DFT results

crystal  space group  case  measured  theory  remark  electron affinity [eV]
baddeleyite (ZrO2)  -  (010)-oriented surface, 5.2 Å thick film  ZrO2 (phase not stated): electron affinity 2.5 eV  PBEsol  -  1.56
InGaSeTe  R3m  2D sheet, thickness of 2 layers  -  PBE+D3(BJ)  doubtful  3.78
ScAlN2 (110)  P4/mmm  10.7 Å thick film  -  r²SCAN  -  2.02
anatase HfO2  I41/amd  (001) surface, 10.5 Å film  HfO2 (phase not stated): electron affinity 2.7 eV  r²SCAN  -  2.00
MgCdF4  Cmmm  (100) surface, 13.9 Å film  -  HSE06@PBE  -  4.71
rock-salt SrO  Fm-3m  (110) surface, 5.4 Å film  SrO (Fm-3m): electron affinity 1 eV  PBEsol  -  1.73
Pb3S2Se  I4/mmm  (110) surface, 12.0 Å film  -  PBEsol  -  3.42
B1 KCl (001)  -  18.7 Å thick film  KCl (Fm-3m): electron affinity 0.6 eV (published photoelectric threshold minus luminescence-excitation gap)  LDA  -  1.39
alpha-LiAlO2 (11-20)  R-3m  4.2 Å thick film  -  PBE  -  2.80
GeSb2SeTe3  R3m  2D sheet, thickness of 2 layers  -  r²SCAN  doubtful  4.64
diamond-cubic Ge  Fd-3m  (111) surface, 16.4 Å film, hydrogen-capped  -  LDA  -  3.43
wurtzite GaN (10-10)  P6_3mc  11.2 Å thick film  electron affinity 4.06 eV ((10-10) face, scanning tunnelling spectroscopy in vacuum)  PBE  -  4.21